Computed values

Calculations on Sr2HfSnO6 (I4/m) with PBE (remark: without LO-TO splitting) yield a highest zone-center phonon frequency of 766 cm-1.
With r2SCAN, we obtain for CsTiICl2 (P4/mmm) (-2.25% uniaxial strain along [100]) a net magnetic moment of 0.40 μB/atom.
With PBEsol, we obtain for a sheet of CrPCl (+3% uniaxial strain in its plane, at right angles to a shortest lattice vector, other dimensions held) a net magnetic moment of 0.67 μB/atom.
Calculations on a sheet of Ga4Se3S (-0.5% biaxial strain in its plane) with PBEsol yield an energy relative to the unstrained cell of 0.598 meV/atom and a mean in-plane stress, positive in tension of -0.500 N/m.
Calculations on ZrAgTeSe (R3m) (P = 6 GPa) with PBEsol yield a volume of 21.2 Å³/atom.
Calculations on Fe8Co7Pt (P4/mmm) with PBE yield a volume of 11.8 Å³/atom.
With PBE, we obtain for Ta3C2 (P63/mmc) (remark: without LO-TO splitting) a highest zone-center phonon frequency of 631 cm-1.
With LDA, we obtain for WZ aluminum arsenide a lowest optical phonon at the zone centre (negative if imaginary) of 67.85 cm⁻¹, a mean electronic relative permittivity of 9.471 and a long-wavelength refractive index (mean over directions) of 3.078. Experiment gives AlAs (F-43m) an electronic permittivity of 8.16 and a refractive index of 3 (at 827 nm, at about 1.5 eV).
With PBEsol, we obtain for Sc2YAlO6 (P-6m2) a calculated band gap of 3.47 eV.
With PBEsol, we obtain for Pb3Mo2O7 (I4/mmm) (remark: without LO-TO splitting) a highest zone-center phonon frequency of 622 cm-1.
With PBE, we obtain for Sc2InN3 (Immm) a static dielectric constant of 49.1.
With PBE+D3, we obtain for NaLiAu2Ge2 (Imm2) (remark: doubtful: it includes the strain energy of another functional's geometry) a formation energy of -0.29 eV/atom.
With PBE, we obtain for ScSn3As4 (Pm-3m) a bulk modulus of 70 GPa.
Calculations on TiFe (Pm-3m) (ε_biax = +1.2% in the (001) plane) with EAM (force field) yield a lowest optical phonon at the zone centre (negative if imaginary) of 256.5 cm⁻¹.
Calculations on In2GeSiO7 (Cm) with PBE (remark: doubtful: it includes the strain energy of another functional's geometry) yield a formation energy of -1.87 eV/atom.
Calculations on LaYHf2O7 (Imma) with PBE0@PBE yield a calculated band gap of 6.24 eV.
With AM05, we obtain for Ni3Si2 (P-6m2) a formation energy of -0.54 eV/atom. Experimentally, Ni3Si2 (orthorhombic, Cmc21) has a formation enthalpy of -224 kJ/mol, or -0.464 eV/atom (298 K).
With WC, we obtain for CdInS2Cl (P2/m) a hole mass (harmonic mean over directions) of 1.039 m_e.
Calculations on Cu5Pb2O6 (P-31m) with LDA yield a formation energy of -0.79 eV/atom.
Calculations on MnZnSn2O6 (R3) with rigid-ion Morse (force field) yield a volume of 11.7 Å³/atom.
Calculations on Ta3Al3C5 (P63/mmc) with PBE yield a formation energy of -0.33 eV/atom.
With SevenNet-0 (machine-learned potential), we obtain for Cs2LiFeF6 (P-3m1) a volume of 18.3 Å³/atom.
Calculations on Y2SiGeO7 (Cm) (-2% uniaxial strain along [010]) with r2SCAN (remark: doubtful) yield a hole mass (harmonic mean over directions) of 2.593 m_e.
Calculations on trigonal Te (P3121) (-1% biaxial strain in the (0001) plane) with WC (remark: doubtful: the gap is so narrow that the bands may be crossed or inverted) yield a calculated band gap of 0.08 eV. Experimentally, unstrained Te (P3121) has a band gap of 0.34 eV (bulk).
Calculations on MgZnIn4O8 (F-43m) with mBJ yield a mean electron effective mass of 0.34 m_e.
With PBEsol, we obtain for lanthanum yttrium oxide (LaYO3) (P3m1) (P = 5 GPa) a lowest optical phonon at the zone centre (negative if imaginary) of 127.2 cm⁻¹ and a mean electronic relative permittivity of 4.764.
With PBEsol, we obtain for ordered Ge0.25Si0.75O2 (P3) (ε_biax = +2.4% in the (0001) plane) a lattice constant a of 5.205 Å, a lattice constant c of 8.705 Å, a density of 2.317 g/cm³, a mean distance to the nearest neighbour of 1.626 Å, a shortest distance from Ge to its first shell of neighbours of 1.719 Å and a longest distance from Ge to its first shell of neighbours of 1.738 Å.
Calculations on Li2Au (I4/mcm) with AM05 yield a density of states within about 0.2 eV of the Fermi level of 0.291 states/eV per atom.
With HSE06, we obtain for 1T-hafnium diselenide (P-3m1) (+3% [11-20]/[0001] shear strain) (remark: doubtful: the step to a band edge, which was taken from another method's bands, may not hold here) a calculated band gap of 0.97 eV. Experiment gives unstrained HfSe2 (1T octahedral layered, P-3m1) a band gap of 1.13 eV.
Calculations on AlSc3O6 (Cm) with PBEsol yield a hole mass (harmonic mean over directions) of 2.232 m_e.
Calculations on magnesium cobaltite (MgCo2O4) (Pmmn) with PBE yield an elastic Debye temperature of 459.6 K.
With PBEsol, we obtain for ScCu2InO4 (C2/m) (uniaxial strain ∥ [001]: +1.5%) a mean electron effective mass of 0.51 m_e.